Calculated properties

When undoped AgAlTe2 (chalcopyrite, I-42d) is measured, the band gap is 2.35 eV.
Task: estimate the r²SCAN result for Fe substituting for Ag in AgAlTe2 (space group I-42d) (1 in 8).
Answer: calculated largest spacing between adjacent energy levels near the Fermi level 0.698 eV and calculated ε(lowest unoccupied) − ε(highest occupied) 0.698 eV

Task: estimate the r²SCAN result for a (001)-oriented I₃InMn surface (space group C2/m) (10.6 Å thick layer) (remark: not the ground state).
Answer: net magnetization 1.00 Bohr magnetons per atom

Q: What does SOGGA11 give for a neutral O vacancy (next to 1 Nb and 2 Ni) in NiNbO4 (space group I41md) (36-atom cell)?
A: The net spin magnetisation per cell is 7.952 Bohr magnetons and the largest local magnetic moment (spin contribution) is 1.221 Bohr magnetons.

Q: What does PBEsol+DMFT give for Se-site As (next to 4 In) in CaIn₄MnSe₈ (space group R3m) (substitution level 1/16)?
A: The largest screened d-shell local moment in the paramagnetic phase is 4.397 Bohr magnetons and the maximum equal-time d-shell moment is 4.455 Bohr magnetons.

Task: estimate the HSE06@PBE result for a (101)-oriented tetragonal thallium monosulfide surface (space group I4/mcm) (7.7 Å thick layer).
Answer: CBM depth below vacuum 3.46 eV

Q: What does HISS give for a (110)-oriented FeMo₄Nb₅ surface (space group P4/mmm) (9.0 Å thick layer)?
A: The calculated band-gap energy is 0.00 eV.

Task: estimate the HSE06+D3 result for Al₂Br₃P₃Si₂ (space group P31m).
Answer: calculated minimum direct energy gap 3.213 eV

Q: What does GGA-PBEsol give for a (010)-oriented AlCo₆Ga₅ surface (space group Cmmm) (6.0 Å thick layer)?
A: The workfunction is 4.92 eV.

Q: What does GGA-PBEsol give for a (001)-oriented CoFe₂ surface (space group Fmmm) (11.9 Å thick layer)?
A: The surface energy per unit area is 2.83 J/m2.

Q: What does N12 give for a (110)-oriented MoO₄Sn surface (space group I4₁md) (4.7 Å thick layer) (remark: not the ground state)?
A: The CBM depth below vacuum is 3.80 eV.

Task: estimate the HSEsol result for a neutral Zr vacancy (12-fold site) in OSc₃Zr (space group Cm) (simulation box of 30 atoms).
Answer: D(E) averaged from about 0.4 eV below to about 0.4 eV above EF 0.718 states/eV per atom

In the lab, undoped BeO (wurtzite, P63mc) shows a band gap of 10.6 eV.
Q: What does HSE06 give for O-site H in bromellite (beryllium monoxide) (substitution level 1/36)?
A: The calculated largest spacing between adjacent energy levels near the Fermi level is 5.848 eV, the calculated ε(lowest unoccupied) − ε(highest occupied) is 2.273 eV, the net spin magnetisation per cell is 1 Bohr magnetons and the largest local magnetic moment (spin contribution) is 0.136 Bohr magnetons.

Task: estimate the AM05+U result for Sn-site Cr in cubic barium metastannate (substitution level 1/8).
Answer: net spin magnetisation per cell 2.003 Bohr magnetons and largest local magnetic moment (spin contribution) 2.329 Bohr magnetons

Task: estimate the SOGGA11 result for a neutral O vacancy (site 1 of 4) in CNaNpO₅ (space group Pmn2₁) (relative to the pure elements, supercell of 32 atoms) (remark: doubtful: it includes the strain energy of another functional's geometry).
Answer: ΔEf 3.82 eV

Q: What does HSE06+D3(BJ) give for Se-site S (next to 2 Pt and 1 Sn) in PtSe₄Sn (space group C2/m) (substitution level 1/24) (remark: doubtful: the reference from which the result counts may be unsound)?
A: The substitution energy E_sub is -0.09 eV.

Task: estimate the r²SCAN result for In-site Si in In₂LaMgZn (space group I4̄m2) (substitution level 1/10).
Answer: lattice parameter along the a axis 4.508 Å, cell parameter along the c axis 11.93 Å, avg. dopant–NN distance (5 neighbors) 2.646 Å and relative variation of the volume per atom -2.050 %